## gallium(III) phosphide (GaP)
HSE06@PBE results
calculated band gap: 2.30 eV
observed: band gap 2.3 eV (zincblende, 300 K)

## Si2C3 (R3m, no. 160), pressure: 1.5 GPa
r²SCAN+rVV10 results
calculated band gap: 0.00 eV

## WPtS2Se2 (C2/m, no. 12)
HSE06 results
calculated band gap: 0.00 eV

## ordered Sn0.5Ge0.25Si0.25 (Pmm2, no. 25), +1.5% (001) biaxial strain
LDA results
calculated band gap: 0.00 eV

## tetragonal rutile stannic oxide, +1.5% strain applied along the [001] axis
LDA results
calculated band gap: 0.76 eV
observed: unstrained SnO2 (rutile, P42/mnm): band gap 3.5 eV

## W2MoSi6 (C222), -1% biaxial strain in the (010) plane
HSE03 results
remark: doubtful: the gap is so narrow that the bands may be crossed or inverted
calculated band gap: 0.11 eV

## akimotoite (MgSiO3) (R-3), -3% biaxial strain in the (0001) plane, other dimensions held
GGA-PBE results
calculated band gap: 6.50 eV
observed: unstrained MgSiO3 (enstatite, Pbca): band gap 8.8 eV (300 K, normal-incidence specular reflectance)

## Si8C7Ge (Pm, no. 6), -0.75% strain applied along the [010] axis
GGA-PBEsol results
calculated band gap: 0.00 eV

## hafnium monocarbide (HfC) (P63mc, no. 186), relaxed from P63mc polymorph 1
HSE06@PBE results
calculated band gap: 1.53 eV

## YScAl2N4 (Pmm2, no. 25), -0.75% (100) biaxial strain
GGA-PBEsol results
calculated band gap: 0.74 eV

## NbMoCN (P3m1, no. 156), +0.5% strain applied along the [0001] axis
r²SCAN results
calculated band gap: 0.00 eV

## Sn2Sc2SeTe4 (Cm, no. 8)
GGA-PBE results
calculated band gap: 0.59 eV

## SbNbTe4, sheet, in-plane uniaxial ε = +2%, ⊥ shortest lattice translation
GGA-PBEsol results
calculated band gap: 0.00 eV

## Ba2LaSbO6 (R-3, no. 148), -2% (0001) biaxial strain
PBE0@PBE results
calculated band gap: 6.51 eV

## WSn3Se8 (P-3m1, no. 164)
rVV10 results
calculated band gap: 0.00 eV

## delafossite copper(I) gallium oxide (R-3m, no. 166)
WC results
calculated band gap: 0.91 eV
observed: band gap 2.55 eV (powder, optical absorption)

## YSc2In2N5 (Imm2, no. 44), -1% strain applied along the [100] axis
LDA results
calculated band gap: 0.81 eV

## GaBP2 (P3m1, no. 156), +2% (0001) biaxial strain
HSE06@PBE results
calculated band gap: 1.22 eV

## FeCoPtNi (Pmmm, no. 47), uniaxial ε_[010] = +1.5%, ε⊥ = 0
GGA-PBEsol results
calculated band gap: 0.00 eV

## HfSSe (P2/m, no. 10)
optB88-vdW results
calculated band gap: 0.62 eV

## Na9Sn4 (Cmcm, no. 63)
r²SCAN results
calculated band gap: 0.00 eV

## LiSrGaP2 (I-4m2), -2% uniaxial strain along [110]
GW (G0W0 from PBE) results
calculated band gap: 1.32 eV

## Ni2Fe2N (P4/mmm, no. 123)
r²SCAN results
calculated band gap: 0.00 eV

## ordered W0.5Mo0.5S2 (P-6m2, no. 187), -3% (0001) biaxial strain
GW (G0W0 from PBE) results
calculated band gap: 1.34 eV
observed: unstrained W0.5Mo0.5S2 (alloy, P63/mmc): band gap 1.4 eV (photoluminescence at ambient conditions)

## RbAg2I3 (Cmcm, no. 63)
HSE06@PBE results
calculated band gap: 3.18 eV

## Ba2MgB6O12 (R-3, no. 148), pressure: 1.5 GPa
GGA-PBE results
calculated band gap: 5.33 eV
observed: Ba2MgB6O12 (R-3) at ambient pressure: optical gap 6.97 eV (single crystal, UV transmission cut-off)

## B20 CoGe (P213), at 4 GPa
r²SCAN results
calculated band gap: 0.00 eV
observed: CoGe (P213) at ambient pressure: band gap 0 eV (metallic, no gap)

## SnGeO4 (P21/c), +1% biaxial strain in the (001) plane, other dimensions held
revPBE+D3 results
calculated band gap: 0.41 eV

## indium(II) telluride (InTe), sheet, lattice fixed to that of InSe
revPBE results
calculated band gap: 1.18 eV

## alpha-lithium metaaluminate (R-3m, no. 166), -0.5% (11-20) biaxial strain
HSE06@PBE results
calculated band gap: 8.78 eV

## ordered Ge0.5Si0.5O2 (Cmmm, no. 65)
r²SCAN results
calculated band gap: 3.83 eV

## ordered Ge0.5Sn0.5O (Pma2, no. 28)
HSE06@PBE results
calculated band gap: 2.63 eV